DFT results

Calculations on orthorhombic silicon disulfide (#72) with PET-OMATPES (a learned potential that was trained on r²SCAN), at its own relaxed structure and not DFT's yield an energy of formation of -0.76 eV/atom. As measured, it has a formation enthalpy of -250.6 kJ/mol (298 K).
Calculations on Zn3In2S6 (P3m1) with MS2 yield an energy of formation of -0.64 eV/atom.
With PET-OMATPES (a learned potential that was trained on r²SCAN), at its own relaxed structure and not DFT's, we obtain for Cr5Ge3 (I4/mcm) an energy of formation of -0.11 eV/atom.
Calculations on CsBiGeS$_{4}$ (#14) with HSE06+D3 yield an energy of formation of -0.78 eV/atom.
Calculations on rock-salt SrO (Fm-3m) with vdW-DF3-opt2 yield an energy of formation of -2.98 eV/atom. As measured, it has a formation enthalpy of -592 kJ/mol (298 K, Kubaschewski thermochemical tables).
Calculations on lithium calcium hexafluoroaluminate (#163) with r²SCANh yield an energy of formation of -3.91 eV/atom.
With PET-OMATPES (a learned potential that was trained on r²SCAN), at its own relaxed structure and not DFT's, we obtain for orthorhombic yttrium trifluoride (#62) an energy of formation of -4.50 eV/atom. Experiment gives YF3 (Pnma) a formation enthalpy of -410.7 kcal/mol (orthorhombic, 298 K).
Calculations on Be$_{2}$(BO$_{3}$)(OH) (#61) with B3LYP yield an energy of formation of -2.62 eV/atom.